DFT results

According to PBEsol, monoclinic GeCSi<sub>6</sub> (Cm, #8) (-1.2% isotropic strain within the (100) plane) has a density of states within about 0.2 eV of the Fermi level of 0.110 states/eV per atom, an energy relative to the unstrained cell of 3.542 meV/atom and a mean in-plane stress, positive in tension of -2.548 GPa.

At the LDA level, orthorhombic Mg<sub>2</sub>GeZnO<sub>4</sub> (Amm2, #38) shows a mean electron effective mass of 0.83 m_e.

At the PET-OMat-S (machine-learned potential) level, VCrN2 (P63/mmc) (remark: without LO-TO splitting) shows a highest zone-center phonon frequency of 690 cm-1.

According to PBE, rhombohedral LiTiO<sub>2</sub> (R3m, #160) has a formation energy of -2.57 eV/atom.

According to Stillinger-Weber (force field), trigonal Zn<sub>6</sub>SeS<sub>2</sub>Te<sub>3</sub> (P31m, #157) (-1.6% isotropic strain within the (0001) plane) has a volume of 24.3 Å³/atom.

According to PET-OMAD-S+D3(BJ) (machine-learned potential), trigonal ordered WSe<sub>1.5</sub>Te<sub>0.5</sub> (P-3m1, #164) (P-3m1 ordering, 24% unlike pairs) has a formation energy of -0.42 eV/atom.

At the CHGNet 0.3.0 (machine-learned potential) level, monoclinic ordered Ge<sub>0.4</sub>Si<sub>0.6</sub> (Cm, #8) (-2% isotropic strain within the (010) plane) shows a volume of 21.4 Å³/atom.

At the PET-OMat-S (machine-learned potential) level, TiAgGe (I4/mmm) (remark: without LO-TO splitting) shows a highest zone-center phonon frequency of 264 cm-1.

According to HSE06@PBE, trigonal ordered ZnS<sub>0.75</sub>Se<sub>0.25</sub> (P3m1, #156) has a computed smallest direct gap of 2.732 eV.

According to PBEsol, orthorhombic MgCo<sub>3</sub>Ni<sub>3</sub>Sn<sub>6</sub> (Cmm2, #35) has a density of states within about 0.4 eV of the Fermi level of 0.597 states/eV per atom, a spin polarisation near the Fermi level of -6.57 % and a largest spin moment on one atom of 0.466 μB.

According to PBE, Ni2Ag3Cu2Ga (Pmmm) (at 12 GPa) has a longest distance from Cu to its first shell of neighbours of 2.714 Å and a change in volume of -7.589 %.

According to LDA, trigonal SnPd<sub>4</sub>Te<sub>5</sub>Se<sub>5</sub> (P3m1, #156) (-1.5% [1-100] uniaxial strain) has a computed band gap of 0.00 eV.

At the r²SCAN level, a freestanding sheet of SnSSe (remark: doubtful) shows an ionization energy of 6.10 eV.

According to PBE, AlInN2 (Cm) has a mean distance from the Al site to its 4 nearest neighbours of 1.946 Å.

At the PET-MAD-S 1.6 (machine-learned potential) level, monoclinic Al4GaInN6 (Cm) shows an elastic Debye temperature of 720.0 K.

According to HSE06@PBE, Ga3AlN4 (P3m1) (+1% biaxial strain in the (0001) plane) has a computed band gap of 3.76 eV. As measured, Al0.25Ga0.75N (alloy) has an optical gap of 4.2 eV (film, nanostructure, 10 K, approximate absorption edge, waveguide layer in GaN quantum dot heterostructure, photoluminescence excitation).

According to LDA, cubic AgNbO<sub>3</sub> (Pm-3m, #221) has a computed band gap of 1.31 eV. Experiment gives AgNbO3 (perovskite) a band gap of 2.8 eV.

At the LDA level, In2Ga (Cmmm) shows a formation energy of 0.05 eV/atom.

At the PBE level, cubic KTaO<sub>3</sub> (-2% isotropic strain within the (001) plane) shows a computed smallest direct gap of 2.759 eV. As measured, unstrained KTaO3 (Pm-3m) has a smallest direct gap of 4.35 eV (single crystal, spectroscopic ellipsometry).

According to PBE, tetragonal Ba<sub>3</sub>HfZr<sub>2</sub>O<sub>9</sub> (P4/mmm, #123) has a formation energy of -3.32 eV/atom.

According to PBE, L12 Pd<sub>3</sub>Au has a lowest optical phonon at the zone centre (negative if imaginary) of 117.1 cm⁻¹.

According to PBEsol, monoclinic ordered Sn<sub>0.5</sub>Ge<sub>0.5</sub>Si<sub>2</sub>N<sub>4</sub> (Pm, #6) (-1.5% [001] uniaxial strain) has a volume of 11.5 Å³/atom.

According to PET-OMat-S (machine-learned potential), rock-salt VC (-2% isotropic strain within the (001) plane) has an energy relative to the unstrained cell of 15.37 meV/atom and a mean in-plane stress, positive in tension of -14.46 GPa.

At the PBEsol level, rhombohedral BiRu<sub>2</sub>AsO<sub>6</sub> (R3, #146) shows a formation energy of -0.94 eV/atom.